DFT results

K2ThCu2S4 (C2/m), biaxially strained by +0.5% in the (100) plane
functional: DFT (PBEsol)
remark: doubtful
average high-frequency dielectric constant: 6.038
directionally averaged long-wavelength refractive index: 2.457

Sr2SiF8 (C2/m), +1% uniaxial strain along [001]
functional: r²SCANh
mean atomic volume: 14.1 Å³ per atom

SrPbSe2 (C2/m), using the SrSnSe2 cell parameters
functional: hybrid DFT (HSE06)
computed energy band gap: 1.31 eV

ordered EuSe0.25Te0.75 (R-3m)
functional: DFT (r2SCAN)
spin polarisation in the vicinity of the Fermi level: 99.80 %
maximum spin magnetic moment on a single atom: 6.934 Bohr magnetons

Ag3BiS2Te2 (C2)
functional: DFT (PBEsol)
E_form: -0.01 eV atom⁻¹

La2AsTe (P4/mmm)
functional: WC
DOS within ~0.2 eV of E_F: 0.401 states/eV per atom
mean Fermi speed: 6.537 10⁵ m/s

KRhF6 (R-3)
functional: DFT (r2SCAN)
cell parameter a: 7.410 Å
unit-cell edge length c: 7.229 Å
crystal density: 3.709 g/cc
mean nearest-neighbour distance: 1.989 Å
d_min(Rh–first shell): 1.868 Å
longest Rh–X distance (X = first-shell neighbor): 1.868 Å
observed: a = 7.406, c = 7.271 Å (single crystal, 158 K, single-crystal XRD)

Cu3Au-type PtCu3
functional: DFT (PBEsol)
incompressibility: 199 GPa